BN (Fmm2), 2D sheet, 1 layer by MACE-MPA-0 (machine-learned potential) (remark: doubtful: it includes the strain energy of another functional's geometry) → enthalpy of formation -1.3 eV/atom
ordered Ta$_{2.5}$Nb$_{0.5}$Sb (P-4m2) by WC (remark: doubtful: it includes the strain energy of another functional's geometry) → enthalpy of formation -0.2 eV/atom
Tl2As2TiS6 (P-3) by PW91 (remark: doubtful: it includes the strain energy of another functional's geometry) → enthalpy of formation -0.6 eV/atom
V$_2$MnGaO$_6$ (R3) by DFT (LDA) (remark: doubtful: it includes the strain energy of another functional's geometry) → enthalpy of formation -2.3 eV/atom
TiGe$_2$O$_6$ (C2) by DFT-PBEsol → enthalpy of formation -2.1 eV/atom
FePtSb (P-62m) by MACE-MPA-0 (machine-learned potential) → enthalpy of formation 0.1 eV/atom
wollastonite-1A (CaSiO$_3$) by DFT-PBEsol → enthalpy of formation -3.1 eV/atom [lab value: formation enthalpy = -1567.3 kJ/mol (wollastonite, 298 K)]
SnWO$_5$ (Pm) by DFT-r2SCAN → enthalpy of formation -2.0 eV/atom
ordered Al$_{0.125}$In$_{0.375}$Ga$_{0.5}$Sb (Cm) by DFT-PBEsol → enthalpy of formation -0.1 eV/atom
SnSO$_4$ (Pnma), 2D sheet, 1 layer by DFT (LDA) (remark: doubtful: it includes the strain energy of another functional's geometry) → enthalpy of formation -1.6 eV/atom
HfTaSe$_4$ (C2/m), 2D sheet, 1 layer by optB88-vdW (remark: doubtful: it includes the strain energy of another functional's geometry) → enthalpy of formation -1.0 eV/atom
orpiment (As$_2$S$_3$) (P2$_1$/c) by PET-OMat-S (machine-learned potential) (remark: doubtful: it includes the strain energy of another functional's geometry) → enthalpy of formation -0.1 eV/atom [lab value: formation enthalpy = -88.7 kJ/mol, or -0.184 eV/atom (orpiment, single crystal, 298 K)]
Ga$_2$AlAs$_3$ (Cm) by PET-OMAD-S (machine-learned potential) → enthalpy of formation -0.3 eV/atom
Na2SiO3 (Cmc21) by DFT-r2SCAN (remark: doubtful: it includes the strain energy of another functional's geometry) → enthalpy of formation -2.6 eV/atom [lab value: formation enthalpy = -1520 kJ/mol (298 K)]
Na$_3$AgF$_4$ (Pm-3m) by DFT-PBEsol → enthalpy of formation -2.2 eV/atom
ordered Ga$_{0.25}$Al$_{0.75}$As$_{0.75}$Sb$_{0.25}$ (Cm) by DFT-PBEsol (remark: doubtful: it includes the strain energy of another functional's geometry) → enthalpy of formation -0.3 eV/atom
InGaO$_3$ (R-3) by DFT (LDA) → enthalpy of formation -2.1 eV/atom
Pt$_3$Pd$_2$ (R-3m) by MACE-MPA-0 (machine-learned potential) → enthalpy of formation 0.0 eV/atom
ordered Hf$_{0.5}$Zr$_{0.5}$C (P4/mmm) by DFT-PBE → enthalpy of formation -1.0 eV/atom
YSc$_3$Ga$_2$N$_6$ (Pmm2) by PET-OMAD-S (machine-learned potential) → enthalpy of formation -1.3 eV/atom
rock-salt ScBi (Fm-3m) by SevenNet-0 (machine-learned potential) → enthalpy of formation -0.7 eV/atom
Sr$_2$HfSiO$_6$ (Fm-3m) by DFT-PBEsol → enthalpy of formation -3.2 eV/atom
Nb2Pt2SSe7 (Pm) by PBE+D3(BJ) → enthalpy of formation -0.6 eV/atom
TaNbV2Se10 (Cm) by PBE+D3(BJ) → enthalpy of formation -0.3 eV/atom
Hf$_2$Ti$_2$CN$_3$ (R-3m) by optB88-vdW (remark: doubtful: it includes the strain energy of another functional's geometry) → enthalpy of formation -1.8 eV/atom
TiSnS2Se2 (C2/m) by PBE+D3(BJ) → enthalpy of formation -0.8 eV/atom
GdCoNi4 (Cmmm) by DFT-PBEsol → enthalpy of formation -0.3 eV/atom
ordered Hf$_{0.5}$Zr$_{0.25}$Ti$_{0.25}$S$_2$ (P2/m) by r2SCAN+rVV10 (remark: doubtful: it includes the strain energy of another functional's geometry) → enthalpy of formation -1.8 eV/atom
ordered Al$_{1.5}$Ga$_{0.5}$O$_3$ (R3) by WC (remark: doubtful: it includes the strain energy of another functional's geometry) → enthalpy of formation -3.0 eV/atom
AlIn$_3$Ga$_2$P$_2$Sb$_4$ (C2) by DFT-PBEsol → enthalpy of formation -0.1 eV/atom
3R-TaS$_2$ by PBE+D3(BJ) → enthalpy of formation -1.2 eV/atom [lab value: TaS2 (P63/mmc): formation enthalpy = -354 kJ/mol (powder, Kubaschewski's thermochemical tables)]
TiNiSi$_2$ (P4/mmm) by DFT-PBE (remark: doubtful: it includes the strain energy of another functional's geometry) → enthalpy of formation -0.5 eV/atom